First-principles data

tantalum niobium nitride (TaNb₂N₃) (P6̄m2), +2% strain applied along the [112̄0] axis by DFT-LDA => density of states N(E) averaged over approximately E_F ± 0.2 eV 0.092 states/eV per atom
corundum-type Ti2O3 (R-3c), +2% biaxial strain in the (0001) plane by GGA-PBEsol => average volume per atom 10.4 Å^3/atom [experimental value: unstrained Ti2O3 (R-3c): volume = 10.53 Å³/atom (diffraction)]
Co-Cu compound Co₂Cu₃ (R3̄m) by GGA-PBE => net magnetization 0.63 Bohr magnetons per atom
Si3N4 (P63/m), at 20 GPa by GGA-PBE => theoretical smallest direct gap 4.786 eV [experimental value: Si3N4 (c (cubic), Fd-3m) at ambient pressure: band gap = 4.8 eV]
C₂Si (P3m1) by PET-OMat-S (machine-learned potential) => average volume per atom 9.0 Å^3/atom
tin hafnium oxide (SnHfO₃) (R3̄), -3% isotropic strain within the (0001) plane by rev-vdW-DF2 => m_e* 0.98 mₑ
MoTi₃S₇Se (P3m1), +1.2% strain applied along the [112̄0] axis by PBE+D3(BJ) => cell parameter a 3.275 angstrom, lattice constant c 23.62 angstrom, density 4.078 g/cm3, ⟨d_NN⟩ 2.424 angstrom, shortest S–neighbor distance in the first coordination shell 2.385 angstrom, longest S bond length in the first coordination shell 2.436 angstrom
barium selenide (BaSe₃) (P4̄2₁m), -1.5% strain applied along the [100] axis by GGA-PBEsol (remark: doubtful) => mean high-frequency relative permittivity 9.560, directionally averaged long-wavelength refractive index 3.092
Zr-Ti-Sn compound ZrTiSn₂ (Pmn2₁), -2.25% isotropic strain within the (010) plane by DFT-LDA (remark: doubtful) => density of states N(E) averaged over approximately E_F ± 0.2 eV 0.378 states/eV per atom
Zn-Al-Sn compound Zn₆AlSn (R3̄m) by PET-OMAD-S (machine-learned potential) (remark: without LO-TO splitting) => highest optical phonon frequency at Γ 220 1/cm
In₂AsSb (P4̄m2) by GGA-PBEsol (remark: without LO-TO splitting) => highest optical phonon frequency at Γ 196 1/cm
CsNaPb2Cl6 (P4/mmm) by GGA-PBEsol => orientationally averaged effective hole mass (harmonic average) 0.183 mₑ